First-principles data

At the SCAN+rVV10 level, MgHfF6 (Fm-3m) shows a volume of 15.2 Å³ per atom.
According to r²SCAN+D4+SOC, As₂AuIn₃Te₂ (P4̄m2, No. 115) (at 6 GPa) has a volume of 27.9 Å³ per atom.
At the r2SCAN meta-GGA level, Hf2InAl (I-4m2) shows a resistivity from phonons at 300 K (in the basal plane) of 31.80 μΩ cm, a resistivity from phonons at 300 K (along c) of 21.74 μΩ cm, an electron-phonon coupling constant λ of 0.187 and an electrons' mean free path at 300 K of 11.47 nm.
At the BLYP level, CoB (Pnma) (+3% biaxial strain in the (010) plane) shows a volume of 8.3 Å³ per atom. Experiment gives unstrained CoB (Pnma) a volume of 7.86 Å³/atom (diffraction).
At the BEEF-vdW level, Sr2CoO3 (Immm) (on the lattice of Ca2CoO3) shows a net magnetic moment of 0.17 μB per atom.
At the PBE0 level, As₄Ga₃In₄P₃ (R3m, No. 160) (uniaxially strained by -3% along [0001]) shows a calculated band gap of 1.43 eV.
According to MACE-MPA-0 (machine-learned potential), HgO₂Sr (P6₃/mmc, No. 194) has a volume of 21.2 Å³ per atom. When HgO2Sr (P3221) is measured, the volume is 20.14 Å³/atom (diffraction).
According to r2SCAN meta-GGA, Y4CS2 (Cmmm) has a resistivity at 300 K of 32.5 μΩ cm.
According to HSE06 hybrid DFT, MoPt (Pmma) (-2.4% biaxial strain in the (010) plane, other dimensions held) has a lowest optical phonon at the zone centre (negative if imaginary) of 106.6 cm⁻¹.
At the AM05 level, BiCoK₃MgO₆ (C2, No. 5) shows a density of states within about 0.4 eV of the Fermi level of 0.313 states/eV per atom, a spin polarisation near the Fermi level of -95.73 % and a largest spin moment on one atom of 2.582 μB.
At the GGA-PBEsol level, Cs2PtCl6 (Fm-3m) shows a lowest optical phonon at the zone centre (negative if imaginary) of 49.64 cm⁻¹.
At the PET-OMat-S (machine-learned potential) level, NbAg2Au2 (Cm) shows a volume of 17.8 Å³ per atom.
At the HSEsol level, MoPt2-type Pt₂V (under biaxial strain of -0.75% in the (010) plane) (remark: without LO-TO splitting) shows a highest zone-center phonon frequency of 249 cm⁻¹.
According to r2SCAN meta-GGA, O₈Pt₄Sr (R3̄m, No. 166) (keeping the SrNi₄O₈ lattice) has a lowest optical phonon at the zone centre (negative if imaginary) of -301.7 cm⁻¹.
According to GGA-PBEsol, AgCuIn₂S₂Te₂ (C2, No. 5) has a shear modulus (Hill average) of 17.91 GPa, a Young's modulus (Hill average) of 48.56 GPa, a highest zone-centre vibration of the computed cell of 279.9 cm⁻¹, a Poisson's ratio (Hill average) of 0.356, a longitudinal speed of sound in a polycrystal of 3.760 km/s and a transverse speed of sound in a polycrystal of 1.779 km/s.
According to SOGGA, ordered Ba₀.₅Sr₀.₅F (R3̄m, No. 166) has a bulk modulus of 38 GPa.
According to GGA-PBEsol, ordered ZnS₀.₂Se₀.₈ (R3m, No. 160) (under biaxial strain of -2.4% in the (112̄0) plane) has a lattice constant c of 47.16 Å, a density of 5.315 g/cm³, a mean distance to the nearest neighbour of 2.371 Å, a shortest distance from S to its first shell of neighbours of 2.294 Å, a longest distance from S to its first shell of neighbours of 2.369 Å and a strain normal to the (11-20) plane of 1.982 %.
According to LAK, Nb₃Sn (Pm3̄n, No. 223) (keeping the Mo₃Sn lattice) has a density of states within about 0.2 eV of the Fermi level of 1.305 states/eV per atom.
At the OFR2 level, Ir₅Re (Cmmm, No. 65) (under biaxial strain of +3% in the (001) plane) shows a density of states within about 0.2 eV of the Fermi level of 0.818 states/eV per atom, an energy relative to the unstrained cell of 48.63 meV/atom and a mean in-plane stress, positive in tension of 17.53 GPa.
At the PBEsol+D3(BJ) level, MgO₃Sn (R32, No. 155) shows a calculated smallest direct gap of 2.350 eV.
According to SevenNet-0 (machine-learned potential), Ta2NbPt (Fm-3m) has a lowest optical phonon at the zone centre (negative if imaginary) of 83.90 cm⁻¹.
At the r2SCAN meta-GGA level, FSZn (C2, No. 5) shows a mean electronic relative permittivity of 3.203 and a long-wavelength refractive index (mean over directions) of 1.790.
At the rev-vdW-DF2 level, AsIn (P4/nmm, No. 129) shows a volume of 24.8 Å³ per atom. When AsIn (F-43m) is measured, the volume is 27.79 Å³/atom (diffraction).
According to WC, Al₄CuPt₂ (P4/mmm, No. 123) has a density of states within about 0.2 eV of the Fermi level of 0.293 states/eV per atom.